Calculated properties

Crystal & Symmetry & System & measured & Functional & Remark & Result \\
\hline
monoclinic NbTi3Si2Ge2 & Pm & +3% (001) biaxial strain & - & r2SCAN+D3(BJ) & - & DOS at EF 0.567 states/eV per atom \\
orthorhombic Nb2CuAl & Pmmm & -1% (001) biaxial strain & - & DFT-r2SCAN & - & length of lattice vector a 2.806 angstrom; b-axis lattice constant 3.969 angstrom; c-axis lattice parameter 5.593 angstrom; crystal density 7.365 g/cc; mean NN distance 2.768 angstrom; shortest Cu–neighbor distance in the first coordination shell 2.790 angstrom \\
cubic TiMoCo4 & F-43m & - & - & DFT-PBEsol & - & volume 11.6 Å^3/atom \\
rhombohedral EuAl2B2O7 & R-3c & - & - & PBE+U & - & largest atomic spin magnetic moment 6.740 Bohr magnetons \\
trigonal Ga2AlAs3 & P3m1 & -1.2% (0001) biaxial strain & - & PBEsol+D3(BJ) & - & me* 0.06 m_0 \\
V2CSi & R-3m & - & - & PET-MAD-S 1.6 (machine-learned potential) & - & C44 109.0 GPa; ν (Hill average) 0.251; isotropic aggregate VP 7.837 km/s; vt (polycrystal) 4.520 km/s; Debye temperature from elastic constants 664.6 K \\
rhombohedral RuNi & R-3m & -1.6% (0001) biaxial strain & - & DFT (LDA) & - & volume 11.5 Å^3/atom \\
tetragonal Ge9Si & I-4m2 & sheared by +2.4% between the [001] and [100] axes & - & Tersoff (force field) & - & strain energy 2.701 meV per atom; tangential stress 1.611 GPa \\
orthorhombic B5N2Sb3 & Imm2 & - & - & PET-MAD-S 1.6 (machine-learned potential) & - & ΔEf 0.52 eV atom⁻¹ \\
orthorhombic NbRu3O8 & Cmmm & at 6 GPa & - & DFT-PBEsol & - & density of states within about 0.4 eV of the Fermi energy 0.515 states/eV per atom \\
hexagonal PNbC2 & P63mc & - & - & PBE+D3(BJ) & - & crystal density 5.370 g/cc; mean NN distance 1.854 angstrom; length of lattice vector a 3.011 angstrom; c-axis lattice parameter 11.65 angstrom; mean bond length between the P site and its 3 nearest neighbours 1.813 angstrom \\
orthorhombic Co2PtNi & Cmmm & - & - & EAM (force field) & - & volume 11.8 Å^3/atom \\
trigonal Cu2GaAlO4 & P-3m1 & +3.6% (10-10) biaxial strain & unstrained CuAl0.5Ga0.5O2 (alloy, R-3m): band gap 2.84 eV (optical absorption) & B3LYP & - & calculated bandgap 2.88 eV \\
tetragonal WGeSi & I4mm & - & - & DFT (LDA) & doubtful: it includes the strain energy of another functional's geometry & ΔEf -0.20 eV atom⁻¹ \\
monoclinic Ge3Si3N8 & C2 & - & - & HSE06@PBE & - & calculated bandgap 4.72 eV \\
SbB3N2P2 & Pm & at 20 GPa & - & SevenNet-l3i5 (machine-learned potential) & - & volume 10.2 Å^3/atom \\